Compound & Space group & System & Theory & Remark & Result & experiment \\
\hline
HfGeSn4N8 & Pm & - & DFT (PBEsol) & - & density 6.292 g/cm³; mean distance to the nearest neighbour 1.978 Å; lattice constant a 8.412 Å; lattice constant b 3.393 Å; lattice constant c 8.708 Å; β of the conventional cell 117.1 ° & - \\
NbW3S8 & P-6m2, #187 & neutral vacancy on the S sublattice (site 3 of 4), 36-atom simulation cell, with respect to the elemental phases & revPBE & doubtful: it includes the strain energy of another functional's geometry & defect formation energy 2.8 eV & - \\
monoclinic Cr3S4(001) surface & - & 10.8 Å thick film & PW91 & - & net moment 1.2 μB per atom & - \\
Bi2Sb2Se3Te2S & Cm, #8 & - & DFT (PBE) & doubtful: the gap is so narrow that the bands may be crossed or inverted & calculated band gap 0.1 eV & - \\
rock-salt sodium hydride & - & - & PET-OMAD-S (machine-learned potential) & - & bulk modulus 22 GPa & bulk modulus 19.4 GPa (powder, high-pressure X-ray diffraction) \\
CsCl-type cobalt monosilicide(110) surface & Pm-3m, #221 & 9.7 Å thick film & DFT (PBEsol) & - & density of states within about 0.2 eV of the Fermi level 0.642 states/eV per atom; spin polarisation near the Fermi level -0.68 %; largest spin moment on one atom 0.538 μB & - \\
SiSn & R-3m, #166 & - & HSE06@PBE & - & calculated band gap 0.9 eV & - \\
lithium disulfide & P63/mmc, #194 & - & DFT (r2SCAN) & - & energy of formation -1.1 eV per atom & - \\